First-principles data

Within DFT-LDA, an ultrathin sheet of WCu2S2Se2 (+1.6% in-plane biaxial strain) is found to have a theoretical electronic band gap of 1.3 eV.
In2Ag3Au (space group P-6m2, no. 187) was studied in MACE-MPA-0 (machine-learned potential), where its volume per atom equals 20 Å³/atom.
Ag4Ni (space group C2/m, no. 12) was studied in GGA-PBEsol, where its ⟨d⟩ from the Ni site to its 12 NNs equals 2.780 Å.
AlScIn2O6 (space group P4/mmm, no. 123) was studied in GGA-PBE, where its electronic density of states near the Fermi level (within about 0.2 eV) equals 0.326 states/eV per atom.
L10 FeNi was studied in MEAM (force field), where its elastic modulus C44 equals 81.33 GPa, its ν (Hill average) equals 0.326, its polycrystalline longitudinal elastic wave velocity vl equals 5.761 km/s, its transverse acoustic velocity vT in polycrystalline form equals 2.930 km/s and its Debye temperature derived from elastic moduli equals 432.9 K. As measured, FeNi (alloy, Fm-3m) has a Debye temperature of 419 K (from elastic constants, from low-temperature single-crystal elastic constants).
Within HSE06@PBE, NbBiSr2O6 (space group Pmm2, no. 25) is found to have a theoretical electronic band gap of 2.8 eV.
Within r2SCAN meta-GGA, SnGe3O8 (space group P2, no. 3) is found to have a theoretical electronic band gap of 2.4 eV.
MnPb2B2O6 (space group P21/c, no. 14) was studied in PBE+U, where its maximum local spin moment equals 4.610 Bohr magnetons.
Within GGA-PBEsol, an ultrathin sheet of GaHgSSe (remark: doubtful) is found to have a work function of 5.1 eV.
SnRu2PbO6 (space group P4/mmm, no. 123) was studied in MACE-MPA-0 (machine-learned potential), where its volume per atom equals 13 Å³/atom.
Within HSE06@PBE, Ge2As2Te5 (space group P-3m1) (-1.5% uniaxial strain along [11-20]) (remark: doubtful: the k-points may have missed a band edge, or a crossing of bands) is found to have a theoretical lowest direct band-gap energy E_dir of 0.564 eV.
Ir4TiZr (space group F-43m, no. 216) (at a pressure of 10 GPa) was studied in GGA-PBEsol, where its electronic density of states near the Fermi level (within about 0.2 eV) equals 1.037 states/eV per atom.
TiZrSe4 (space group I-4m2, no. 119) (ε_[100] = -1.5%, uniaxial) was studied in GGA-PBE, where its theoretical electronic band gap equals 0.0 eV.
hunchunite (PbAu2) was studied in GGA-PBEsol (remark: without LO-TO splitting), where its highest Γ-point phonon frequency equals 185 cm^-1.
Within HSE06 hybrid DFT, PtZrS2Se2 (space group P2/m, no. 10) is found to have a theoretical electronic band gap of 0.9 eV.
Within DFT-LDA, K2BaS2 (space group P-3m1, no. 164) (remark: doubtful) is found to have a hole effective mass (harmonic mean over directions) of 2.421 m₀.
Within DFT-LDA, MnFePtNi (space group Pmmm) (remark: doubtful: it includes the strain energy of another functional's geometry) is found to have a ΔEf of 0.1 eV/atom.
Within GGA-PBE, SnMnBa2O6 (space group P-3m1, no. 164) (remark: without LO-TO splitting) is found to have a highest Γ-point phonon frequency of 601 cm^-1.
Within PBE+rVV10L, TePBr (space group P-6m2, no. 187) is found to have an electronic density of states near the Fermi level (within about 0.2 eV) of 0.603 states/eV per atom.
Within DFT-LDA, ZnCd2MgTe4 (space group Cm, no. 8) (ε_[001] = -1%, uniaxial) is found to have an electron band mass of 0.08 m₀.
HfZr3O8 (space group P-4m2, no. 115) (under biaxial strain of +3% in the (110) plane) was studied in GGA-PBEsol, where its volume per atom equals 12 Å³/atom.
Within GGA-PBE, NbP (space group P63mc) is found to have an average vF of 2.554 10⁵ m/s.
Cr9K2O19 (space group C2/m, no. 12) was studied in r2SCAN meta-GGA, where its maximum local spin moment equals 2.380 Bohr magnetons.
As (space group C2/m, no. 12) was studied in PBE+D3(BJ), where its shortest As–X distance (X any atom) equals 2.688 Å.